Calculated properties

| Crystal | Symmetry | Case | Functional | Remark | net spin moment [μ_B/atom] | experimental value |
|---|---|---|---|---|---|---|
| CrAg3S4 | P-43m, No. 215 | using the CrAg3Se4 cell parameters | MS2 | - | 0.21 | - |
| MnCo | Pm-3m | +2.4% biaxial strain in the (110) plane | HSE06 | - | 2.85 | - |
| BaEu4Ca | P4/mmm, No. 123 | - | PBEsol+U | - | 5.11 | - |
| NiAg2In | I4/mmm | on the lattice of AuAg2In | r²SCAN | - | 0.00 | - |
| V3S3SeTe2 | Cm, No. 8 | using the Mo3S3SeTe2 cell parameters | HSE06+D3(BJ) | - | 0.33 | - |
| CuSiO3 | Pmma, No. 51 | -0.5% (001) biaxial strain | r2SCAN-L | not the ground state | 0.20 | - |
| AsCrF6 | R-3, No. 148 | - | PBEsol+U | - | 0.38 | - |
| GdGaO3 | C2/m, No. 12 | - | HSE06 | - | 1.40 | - |
| Gd2MnFe2 | Immm, No. 71 | at 5 gigapascals | v2-sregTM | - | 2.61 | - |
| Fe8B3C | P422, No. 89 | - | WC | - | 1.21 | - |
| Sr2MnSnO6 | I4/m | -2.4% biaxial strain in the (001) plane | PBEsol | - | 0.30 | - |
| K2VCl3F | Immm | - | PBEsol | not the ground state | 0.43 | - |
| FeCu5Pt2 | I4/mmm, No. 139 | - | PBEsol | not the ground state | 0.46 | - |
| cubic perovskite SrFeO3 | Pm-3m, No. 221 | +3% biaxial strain parallel to (110), zero out-of-plane strain | rVV10 | - | 0.70 | unstrained SrFeO3 (Pm-3m): saturation moment per atom 0.7 μB (in a saturating field, 4 K, pulsed-field magnetization along [111]) |
| L12 Fe3Pt | Pm-3m, No. 221 | -2.4% (110) biaxial strain | HSE06 | - | 2.48 | unstrained Fe0.75Pt0.25 (Pm-3m): saturation moment per atom 2.15 μB |
| L12 CrPt3 | Pm-3m | +2.25% biaxial strain in the (110) plane, other dimensions held | r²SCAN | - | 0.77 | unstrained CrPt3 (Cu3Au type, Pm-3m): saturation moment per atom 0.545 μB (0 K, ordered state) |
| Fe2Si | P-3m1, No. 164 | - | SCAN+rVV10 | doubtful | 0.67 | - |
| CoCu5 | P4/mmm, No. 123 | +0.75% [001] uniaxial strain | r²SCAN | - | 0.31 | - |
| DyCuP2 | I-4m2, No. 119 | - | HSE06 | - | 1.25 | - |
| Ti4MoCo5 | P4/mmm, No. 123 | - | r²SCAN | - | 0.50 | - |
| RuNi5Sn2 | I4/mmm, No. 139 | - | LDA | - | 0.00 | - |
| Er3As2S | P-3m1 | on the lattice of Sc3As2S | PBEsol | - | 1.32 | - |
| Heusler MnFe2Si | - | +1.5% [001] uniaxial strain, lateral dimensions fixed | HSE06 | - | 2.21 | unstrained MnFe2Si (L2_1, Fm-3m): saturation moment per atom 0.44 μB |
| L10 MnPd | P4/mmm, No. 123 | -2.25% [110] uniaxial strain | HSE06 | - | 0.00 | - |